Q: What does DFT-r2SCAN give for Mn2Pd6Cu [Immm]?
A: The net magnetic moment is 0.00 μB/atom.

Q: What does DFT-HSE06 give for MgZn3S4 [P-43m]?
A: The calculated band gap is 3.57 eV.
When Zn0.75Mg0.25S (alloy, P63mc) is measured, the band gap is 3.95 eV (film, 300 K, optical transmission).

Q: What does DFT-r2SCAN give for the (103) surface of LaPd2Al2 [P4/nmm]?
A: The work function is 3.76 eV.

Task: estimate the DFT-HSE06 result for Ag3AsS4 [Pmn21].
Answer: complexity factor of the holes in HSE06 2.8, hole mass in HSE06, in the lightest direction 0.82 mₑ, hole mass in HSE06, in the heaviest direction 4.02 mₑ, least vertical distance from the holes' band to the next, near its edge, in HSE06 0.00 eV, assured complexity factor of the holes in HSE06 2.8 and assured density-of-states mass of the holes in HSE06 3.14 mₑ

Task: estimate the GW (G0W0@r2SCAN) result for Lu2ZrO5 [Cmcm] (start: r²SCAN).
Answer: calculated band gap 6.23 eV

Q: What does DFT-r2SCAN give for β-tantalum [P42/mnm]?
A: The shear modulus is 65 GPa and the Young's modulus is 178 GPa.
In the lab, Ta (Im-3m) shows a shear modulus of 69 GPa (annealed). In the lab, Ta (P42/mnm) shows a Young's modulus of 188 GPa (film, nanoindentation).

Task: estimate the r2SCAN+rVV10 result for CaPtBi2 [P4/nmm].
Answer: net magnetic moment 0.00 μB/atom

Task: estimate the DFT-PBEsol result for the Hf3Zn3N (111) surface [Fd-3m].
Answer: surface energy 2.03 J/m2

Task: estimate the DFT-r2SCAN result for the SrSb2 (10-2) surface [P21/m] (remark: on (10−2), O next to Sr, H to Sb and Sr).
Answer: barrier to splitting adsorbed H2O in r2SCAN 0.51 eV and transition-state energy for splitting H2O in r2SCAN -0.48 eV

Task: estimate the DFT-HSE06 result for Mg4ZrN4 [P-1].
Answer: calculated least direct gap 2.54 eV

Q: What does the study of doping limits (r2SCAN+rVV10, against HSE06's band edges) give for Hg3BeSe4 [I-42m]?
A: The n-type doping limit below the conduction-band bottom is -0.34 eV and the p-type doping limit above the valence-band top is -0.15 eV.

Task: estimate the r2SCAN+rVV10 result for SrZnOSe [P63mc].
Answer: formation energy -2.02 eV/atom

Task: estimate the DFT-HSE06 result for RaPbCl2F2 [P4mm].
Answer: net magnetic moment 0.00 μB/atom

Q: What does DFT-r2SCAN give for the ScPd5Te (001) surface [P4/mmm]?
A: The surface energy is 0.63 J/m2.

Task: estimate the DFT-r2SCAN result for Zr6O [P2221].
Answer: density 6.53 g/cm³, energy above competing phases 20 meV/atom, cohesive energy 6.14 eV/atom and states at Fermi level 0.64 per eV per atom

Q: What does r2SCAN+rVV10 give for HfTaGe [Pnma]?
A: The formation energy is -0.66 eV/atom.